First-principles data

Task: estimate the HSE06 result for 2H delafossite silver aluminum oxide.
Answer: computed band gap 2.89 eV
In experiments on AgAlO2 (Pna21), the band gap is 2.95 eV (powder).